DFT results

With r2SCAN+SOC, we obtain for rhombohedral Hf2CSn (R-3m) a formation enthalpy of -0.80 eV atom⁻¹.
With r2SCAN, we obtain for tetragonal SnAuAg (I4mm) a formation enthalpy of -0.01 eV atom⁻¹.
With HSE06, we obtain for rhombohedral Al4CuPtRh2 (R-3m) a formation enthalpy of -1.01 eV atom⁻¹.
With vdW-DF, we obtain for rhombohedral ZnAgPdCa (R3m) a formation enthalpy of -0.49 eV atom⁻¹.
With LDA, we obtain for hexagonal CuNaS (P6_3/mmc) (remark: doubtful: it includes the strain energy of another functional's geometry) a formation enthalpy of -0.73 eV atom⁻¹.
With rMS-RPBEl, we obtain for Li3Au (Fm-3m) a formation enthalpy of -0.39 eV atom⁻¹.
Calculations on orthorhombic W3TaN4 (Amm2) with LDA (remark: doubtful: it includes the strain energy of another functional's geometry) yield a formation enthalpy of -0.78 eV atom⁻¹.
With SevenNet-l3i5 (machine-learned potential), we obtain for Sc2Si (Cmcm) a formation enthalpy of -0.62 eV atom⁻¹.
With PBEsol, we obtain for rhombohedral SnMgPAs (R3m) a formation enthalpy of -0.25 eV atom⁻¹.
Calculations on trigonal Al4In2N3As3 (P3m1) with r2SCAN-L yield a formation enthalpy of -0.41 eV atom⁻¹.
Calculations on cubic AlRuBa2O6 (Fm-3m) with SevenNet-l3i5 (machine-learned potential) (remark: not the ground state) yield a formation enthalpy of -2.23 eV atom⁻¹.
Calculations on NaSr2LaSe4 (P2/m) with HSE06 yield a formation enthalpy of -2.08 eV atom⁻¹.
With vdW-DF3-opt2, we obtain for rhombohedral Al6GaSb7 (R3m) a formation enthalpy of -0.18 eV atom⁻¹.
With MACE-MPA-0 (machine-learned potential), we obtain for orthorhombic InAl2Ir3Ru3Zr3 (Imm2) a formation enthalpy of -0.72 eV atom⁻¹.
Calculations on Sc2PbSnO6 (R-3) with r2SCAN yield a formation enthalpy of -2.59 eV atom⁻¹.
With rVV10, we obtain for trigonal MoTiSSe3 (P3m1) a formation enthalpy of -0.86 eV atom⁻¹.
With HSE06, we obtain for tetragonal Au3RhTi4 (I4/mmm) a formation enthalpy of -0.41 eV atom⁻¹.
With AM05, we obtain for orthorhombic Co3Mo (Pmmn) (remark: doubtful: it includes the strain energy of another functional's geometry) a formation enthalpy of -0.08 eV atom⁻¹. In experiments on Co3Mo (P63/mmc), the formation enthalpy is -21.2 kJ/mol (298 K, solid-electrolyte emf data).
Calculations on Ca2GdO3 (P-3m1) with PBEsol (remark: not the ground state) yield a formation enthalpy of -2.99 eV atom⁻¹.
With r2SCAN+rVV10, we obtain for orthorhombic MoTa2CN2 (Ama2) a formation enthalpy of -0.84 eV atom⁻¹.
Calculations on Ge3Si5 (R3m) with SCAN (remark: doubtful: it includes the strain energy of another functional's geometry) yield a formation enthalpy of 0.02 eV atom⁻¹.
With PET-OMAD-S (machine-learned potential), we obtain for triclinic ZrCs2Br3Cl3 (P1) a formation enthalpy of -1.93 eV atom⁻¹.
With r2SCAN+D3(BJ), we obtain for monoclinic CdZnN4F4 (C2/m) a formation enthalpy of -1.46 eV atom⁻¹.
With PBEsol, we obtain for CaSc3N (Pm-3m) a formation enthalpy of -0.51 eV atom⁻¹.